First-principles data

PbBi$_3$ (space group R$\bar{3}$m, no. 166) | r2SCAN+rVV10 | calculated E$_g$ 0.00 eV
α-NaVO3 (space group C2/c) | DD-r2SCANH | calculated E$_g$ 6.53 eV [experiment: band gap = 3.1 eV (powder, 295 K, diffuse reflectance)]
Ba11CdTe4O24 (space group I41/a) | HSE | calculated E$_g$ 4.66 eV
YRhTe (space group F$\bar{4}$3m, no. 216) | r²SCAN | calculated E$_g$ 0.61 eV
YPSe$_4$ (space group P$\bar{1}$, no. 2) | HSE | calculated E$_g$ 1.99 eV
BaZnSi5 (space group Pnma) | r²SCAN | calculated E$_g$ 0.00 eV
Ti2Be3Si (space group Pmna) | r²SCAN | calculated E$_g$ 0.00 eV
Ba$_2$La$_2$Nd$_2$Mg$_3$HfTa$_2$O$_{18}$ (space group P$\bar{3}$, no. 147) | r²SCAN (remark: 4f levels left out) | calculated E$_g$ 4.50 eV
AlGaSi2As2 (space group P6_3mc) | r2SCAN+rVV10 | calculated E$_g$ 1.18 eV
fersmite (CaNb$_2$O$_6$) | r²SCAN | calculated E$_g$ 4.21 eV
Tl$_2$AlGe$_3$SiBO$_{12}$ (space group I$\bar{4}$, no. 82) | r²SCAN | calculated E$_g$ 4.76 eV
RbAgIn2Te4 (space group C2/c) | r²SCAN | calculated E$_g$ 1.19 eV
PdIBr (space group P2$_1$2$_1$2$_1$, no. 19) | an optimally tuned hybrid with spin-orbit coupling | calculated E$_g$ 2.10 eV
B$_4$ON$_3$F (space group Cm, no. 8) | HSE | calculated E$_g$ 5.99 eV
Hg2Ni3TeO8 (space group R-3m) | r2SCAN+U | calculated E$_g$ 0.22 eV
Tl$_2$MgTe$_2$ (space group P$\bar{3}$m1, no. 164) | r2SCAN+rVV10 | calculated E$_g$ 0.00 eV